When orthorhombic Sc2Zn (space group Cmcm) is calculated with HSE06, the formation enthalpy is -0.26 eV/atom.

When Ti2CGe MAX phase (space group P63/mmc) is calculated with PBEsol, the average volume per atom is 13.0 Å^3/atom.

When orthorhombic Ti2IrGe5 (space group C222) is calculated with WC, the near-Fermi-level density of states (DOS, window half-width ≈ 0.2 eV) is 0.511 states/eV per atom.

When rhombohedral SnGeBi2Te5 (space group R3m) is calculated with LDA, the wavenumber of the lowest-lying optical phonon at the Brillouin zone centre (negative if imaginary) is 26.89 cm^-1.

When monoclinic SnSi2Ge3 (space group Cm) (-1% biaxial strain in the (001) plane) is calculated with PBEsol, the wavenumber of the lowest-lying optical phonon at the Brillouin zone centre (negative if imaginary) is 57.85 cm^-1.

When orthorhombic Ga2TaAsO8 (space group Cmmm) is calculated with r²SCAN, the a-axis length is 6.301 Å, the b lattice parameter is 6.522 Å, the length of lattice vector c is 5.947 Å, the density is 7.111 g cm⁻³, the average nearest-neighbour interatomic distance is 1.888 Å and the shortest As nearest-neighbour distance is 1.834 Å.

We ran HSE12s+SOC on monoclinic Ag2ZnIn2Se4S (space group Cm) and found that its m_e* is 0.12 m0.

When Cd5S2Te3 (space group Imm2) is calculated with N12, the m_e* is 0.07 m0.

We ran PET-OMat-S (machine-learned potential) on orthorhombic Ga5AlP4As2 (space group Pmm2) and found that its formation enthalpy is -0.42 eV/atom.

We ran HSE06 on MgRuO4 (space group Pnc2) (remark: doubtful: it relaxed to a cell whose proportions differ from the given one's by over 8%) and found that its average volume per atom is 10.6 Å^3/atom.

We ran PBEsol on monoclinic PNO (space group Cc) and found that its wavenumber of the lowest-lying optical phonon at the Brillouin zone centre (negative if imaginary) is 209.6 cm^-1, its orientation-averaged phonon thermal conductivity at 300 K is 45.65 W m⁻¹ K⁻¹ and its orientation-averaged phonon thermal conductivity at 300 K for isotopically pure material is 45.70 W m⁻¹ K⁻¹.

We ran RPA@r2SCAN on monoclinic BaAsH (space group P2_1/m) and found that its formation enthalpy is -0.85 eV/atom.

When D019 YAl3 is calculated with r²SCAN, the electron-phonon resistivity at 300 K is 15.9 μΩ·cm.

We ran HSE06 on CuAu-ordered InCuS2 (space group P-4m2) and found that its formation enthalpy is -0.64 eV/atom. Measurements on InCuS2 (I-42d) find a formation enthalpy of -221.7 kJ/mol, or -0.5744 eV/atom.

We ran HSE06 on TaAg2Cu3 (space group P4mm) (at 8 GPa) (remark: without LO-TO splitting) and found that its top zone-centre optical mode is 236 cm^-1.

When monoclinic Rb2CaCd2Te4 (space group C2/m) (on the lattice of Cs2CaCd2Te4) is calculated with DD-PBE0, the calculated bandgap is 2.45 eV.

We ran LDA on PbSiGe2 (space group C2/m) and found that its wavenumber of the lowest-lying optical phonon at the Brillouin zone centre (negative if imaginary) is 36.50 cm^-1.

When monoclinic La3Y3Bi3Te2Se (space group Cm) is calculated with r2SCAN+SOC, the near-Fermi-level density of states (DOS, window half-width ≈ 0.4 eV) is 0.474 states/eV per atom.

We ran r²SCAN on trigonal MnNi3Ga2 (space group P-3m1) and found that its a-axis length is 4.069 Å, its length of lattice vector c is 5.028 Å, its density is 8.533 g cm⁻³ and its average nearest-neighbour interatomic distance is 2.455 Å.

When cubic Cs3TeH (space group Pm-3m) is calculated with SG4, the average volume per atom is 39.2 Å^3/atom.

When tetragonal VAgGa (space group P4/nmm) is calculated with PBEsol, the electron-phonon resistivity at 300 K is 17.3 μΩ·cm.

We ran PBEsol on SrCaAuP (space group F-43m) (remark: doubtful) and found that its low-frequency dielectric constant is 51.7.

We ran PBEsol on trigonal PbCdSnS3 (space group P3m1) and found that its directional harmonic mean hole mass ⟨1/m_h*⟩⁻¹ is 0.412 m0, its G_VRH is 26.56 GPa, its aggregate Young's modulus Y (VRH) is 70.46 GPa, its elastic modulus C11 is 101.7 GPa and its elastic modulus C12 is 51.29 GPa.

We ran HSE06 on monoclinic Ag3Tl3Te5Se (space group Cm) and found that its formation enthalpy is -0.09 eV/atom.